formula	space group	system	observed	functional	remark	net magnetic moment μ [μ_B/atom]
tetragonal Zn3Cu5O8	P4mm, No. 99	-	-	r²SCAN+rVV10	-	0.1
trigonal Pt2Re2S7Se	P3m1, No. 156	-	-	PBE+D3(BJ)	-	0.0
orthorhombic Cu2NiInF7	Imma, No. 74	-	-	PBE+U	-	0.0
rhombohedral Mn2Te3	R-3c, No. 167	-	-	DFT-PBEsol	-	0.0
hexagonal MnTe	P63/mmc, No. 194	[0001], [1-100] shear strain component = +2.25%	-	DFT-PBE	-	0.0
rhombohedral V5Cd2C3	R-3m, No. 166	-	-	DFT-PBE	-	0.0
cubic Ni16Cd6Ge7	Fm-3m, No. 225	-	-	DFT-PBE	-	0.0
tetragonal NaLi2CuMoSe4	P-42m, No. 111	-	-	DFT-PBEsol	not the ground state	0.2
Ta5Fe4Si4	I4/m	-	-	DFT-PBE	-	0.0
tetragonal Co2Ir	I4/mmm, No. 139	under an applied pressure of 2.5 GPa	-	PW91	-	0.0
hexagonal MnSe	P63/mmc, No. 194	-	-	DFT-PBE	not the ground state	1.9
SrLa2MnO5	I4/mcm	-	-	PBE+U	-	0.0
D022 VPt3	I4/mmm, No. 139	[110] axis strained uniaxially by -3%	unstrained VPt3 (I4/mmm): saturation moment per atom 0.025 μB (4.2 K, high-field magnetization to 150 kOe)	SCAN	-	0.3
CsCl-type FeRh	-	-	saturation moment per atom 1.85 μB (CsCl-type, polycrystal, 52.0 at.% Rh; high-temperature ferromagnetic phase, extrapolated to 0 K, magnetization)	AM05	-	2.1
ScTiAl2O6	P-3m1	on the lattice of ScYAl2O6	-	rSCAN	-	0.1
rhombohedral WNb2Mo3Co7	R3m, No. 160	-	-	DFT-r2SCAN	-	0.9
tetragonal VMnZn6	P4/mmm, No. 123	-2.4% equibiaxial strain in (001)	-	AM05	doubtful	0.2
cubic Fe5Co3	Im-3m, No. 229	-	-	DFT (LDA)	-	2.2
orthorhombic Eu2Au5C4	Fmmm, No. 69	-	-	PBE+U	-	1.3
Fe2PtNi	Cmmm	+3% biaxial strain in the (010) plane, other dimensions held	-	DFT-PBEsol	-	1.6
monoclinic H4MnO2BrCl	Cm, No. 8	[010] axis strained uniaxially by +0.5%	-	DFT-r2SCAN	-	0.6
Sr2MnS4	I4/mmm	-	-	PW91	-	0.5
orthorhombic Ba2CaMnP3	Cmce, No. 64	-	-	DFT-PBE	-	0.0
rhombohedral Mo4CoNi	R-3m, No. 166	under an applied pressure of 6 GPa	-	DFT (LDA)	-	0.0
tetragonal NbNi3	I4/mmm, No. 139	in the unit cell of VNi3	-	DFT-PBE	-	0.0
monoclinic Co4TiGeO8	Cm, No. 8	-	-	DFT-r2SCAN	-	0.9
rock-salt CrN	-	-	-	LDA (VWN)	not the ground state	1.0
monoclinic CoPt2NiV4	Pm, No. 6	-	-	DFT-PBE	-	0.4
cubic Pb2FeBiO6	Fm-3m, No. 225	under an applied pressure of 5 GPa	-	DFT-PBEsol	not the ground state	0.3
Co	Fm-3m	-	saturation moment per atom 1.7 μB (fcc, approximate value)	DFT-PBE	-	1.7
beta-TiBr3	-	+3.6% equibiaxial strain in (0001)	-	PBE+D3(BJ)	-	0.1
rhombohedral Mn3Cr3O8	R-3m, No. 166	-	-	DFT-PBE	not the ground state	1.6